Calculated properties

[PBEsol] 21R-SiC (R3m), +4.5% uniaxial strain along [1-100], other dimensions held: calculated lowest direct band-gap energy E_dir = 2.704 eV [measured: unstrained SiC (3C, F-43m): smallest direct gap 6.0 eV (298 K)]
[GW (G0W0 from PBE)] AlTaO4 (P-4m2): calculated lowest direct band-gap energy E_dir = 4.693 eV
[PBEsol] orthorhombic ZnSiN2 (Pna21), -3% uniaxial strain along [010], other dimensions held: calculated lowest direct band-gap energy E_dir = 3.798 eV
[rev-vdW-DF2] alpha-PbO (P4/nmm): calculated lowest direct band-gap energy E_dir = 2.187 eV [measured: smallest direct gap 2.84 eV (300 K, optical absorption)]
[HSE06@PBE] NaBaZrBiO6 (F-43m), (001) in-plane biaxial strain of +2.4%: calculated lowest direct band-gap energy E_dir = 2.453 eV
[vdW-DF2] In3GaSe3S, 2D slab, in-plane εxx = εyy = -2.4%: calculated lowest direct band-gap energy E_dir = 1.995 eV
[HSE06@PBE] MgZn2S2Se (P3m1): calculated lowest direct band-gap energy E_dir = 2.861 eV
[PBE] MgZn3S4 (Pm): calculated lowest direct band-gap energy E_dir = 2.382 eV [measured: Zn0.75Mg0.25S (alloy, P63mc): band gap 3.95 eV (film, 300 K, optical transmission)]
[PBEsol] Ba2ZrSnO6 (P4/mmm), +1% [110] uniaxial strain: calculated lowest direct band-gap energy E_dir = 3.539 eV [measured: unstrained BaZr0.5Sn0.5O3 (alloy, Pm-3m): band gap 4.2 eV (UV-vis diffuse reflectance at room temperature)]
[LDA] BiSbS3, 2D slab: calculated lowest direct band-gap energy E_dir = 1.204 eV
[PBE0@PBE] BiSbTe3, 2D slab: calculated lowest direct band-gap energy E_dir = 2.000 eV
[PBE] ScInO3 (R3c): calculated lowest direct band-gap energy E_dir = 2.964 eV
[GFN1-xTB (tight binding)] ordered Si0.125Ge0.875 (Pmm2) (remark: doubtful: the gap is so narrow that the bands may be crossed or inverted): calculated lowest direct band-gap energy E_dir = 0.091 eV
[PBEsol] fluorite TiO2 (Fm-3m): calculated lowest direct band-gap energy E_dir = 1.820 eV [measured: TiO2 (anatase, I41/amd): smallest direct gap 3.5 eV]
[HSE06] PbSnO2, 2D slab, +2% in-plane uniaxial strain perpendicular to the shortest lattice vector: calculated lowest direct band-gap energy E_dir = 3.359 eV
[PBEsol0] GeTiO4 (P-3m1), +2.25% [11-20] uniaxial strain: calculated lowest direct band-gap energy E_dir = 5.402 eV